OFR2 run on cubic Mg1 Y3 (Pm-3m, #221), fixed Y3Al cell finished: calculated band gap = 0.00 eV
GGA-PBEsol run on CdO (R3m) (remark: without LO-TO splitting) finished: highest-frequency Γ mode without LO–TO splitting = 448 1/cm; vs experiment: CdO (rocksalt, Fm-3m): highest zone-centre phonon = 262 cm⁻¹ (infrared measurements)
GGA-PBEsol run on orthorhombic Al3 Cu2 Ni1 Ti1 Y2 (Amm2, #38) (remark: without LO-TO splitting) finished: highest-frequency Γ mode without LO–TO splitting = 333 1/cm
r²SCAN+SOC run on hexagonal Ga3 Ir2 Mg3 Rh1 (P-62m, #189) finished: electronic density of states near the Fermi level (within about 0.2 eV) = 0.366 states/eV per atom
r²SCAN+rVV10 run on rhombohedral Ge1 S4 Sc2 (R3m, #160) finished: m_e* = 0.75 mₑ
GGA-PBEsol run on orthorhombic Ge1 Si2 (Imma, #74), biaxial ε_∥ = -1%, (001) plane finished: strain energy per atom = 2.092 meV/atom, mean biaxial stress (tension positive) = -1.625 GPa
HSE run on hexagonal Li1 Zr3 (P6_3/mmc, #194) (remark: without LO-TO splitting) finished: highest-frequency Γ mode without LO–TO splitting = 384 1/cm
HSE run on rhombohedral Bi1 O6 Sb1 Sr2 (R-3, #148), at 2 GPa finished: calculated band gap = 3.39 eV
WC run on tetragonal Au1 Ta1 (P4/mmm, #123) finished: electronic density of states near the Fermi level (within about 0.2 eV) = 0.699 states/eV per atom, mean Fermi velocity ⟨v_F⟩ = 6.135 10⁵ m/s
r²SCAN run on rhombohedral Ra1 Se1 Sr1 Te1 (R3m, #160) finished: volume per atom = 38.8 Å³/atom
r²SCAN run on monoclinic Br3 Cd2 Cl3 (C2, #5), at 0.5 GPa (remark: without LO-TO splitting) finished: highest-frequency Γ mode without LO–TO splitting = 261 1/cm
HSE run on orthorhombic Cd3 Se2 Te1 (Imm2, #44) finished: calculated lowest direct band-gap energy E_dir = 1.332 eV
GGA-PBEsol run on Ta3Mo3Ge2Si (P-62m) finished: lowest zone-centre optic mode frequency (negative when imaginary) = 85.94 1/cm, ρ_ph(300 K) in the ab plane = 83.71 μΩ·cm, phonon-induced electrical resistivity in the c direction at 300 K = 33.80 μΩ·cm, EPC constant λ = 0.317, electron mean free path at 300 K = 4.899 nm
GGA-PBEsol run on tetragonal La1 Ru3 Ta2 (P4/mmm, #123) (remark: without LO-TO splitting) finished: highest-frequency Γ mode without LO–TO splitting = 221 1/cm
HSE run on cubic Cd1 Po1 (F-43m, #216) finished: formation energy per atom = -0.42 eV/atom
HSE run on tetragonal Hf2 Sn1 (I4/mmm, #139) finished: electronic density of states near the Fermi level (within about 0.2 eV) = 0.294 states/eV per atom, mean Fermi velocity ⟨v_F⟩ = 4.439 10⁵ m/s, Voigt–Reuss–Hill shear modulus = 60.86 GPa, E_VRH = 156.1 GPa, C11 = 165.2 GPa, C12 = 120.5 GPa
MS1 run on A15 V3Sn, biaxial ε_∥ = -0.5%, (001) plane finished: electronic density of states near the Fermi level (within about 0.2 eV) = 1.380 states/eV per atom, strain energy per atom = 1.060 meV/atom, mean biaxial stress (tension positive) = -1.707 GPa
GGA-PBEsol run on monoclinic Fr1 In1 S2 (C2/c, #15) finished: formation energy per atom = -0.91 eV/atom
MACE-MPA-0 (machine-learned potential) run on hexagonal In2 Mg6 Pt1 (P-62m, #189) finished: lowest zone-centre optic mode frequency (negative when imaginary) = 48.88 1/cm
GFN1-xTB (tight binding) run on cubic Be3 Hg1 Te4 (P-43m, #215), biaxial ε_∥ = +3%, (110) plane finished: volume per atom = 24.9 Å³/atom
GGA-PBEsol run on tetragonal Ag1 In1 Sc6 Zn4 (I4/mmm, #139) (remark: without LO-TO splitting) finished: highest-frequency Γ mode without LO–TO splitting = 246 1/cm
GGA-PBEsol run on tetragonal Al3 Co1 Ru2 (P4/mmm, #123) finished: bulk elastic modulus = 209 GPa
mBJ run on trigonal K1 Sc1 Te2 (P-3m1, #164) finished: calculated band gap = 1.39 eV
r²SCAN+SOC run on cubic Ca1 Li2 (Fd-3m, #227) finished: electronic density of states near the Fermi level (within about 0.2 eV) = 0.706 states/eV per atom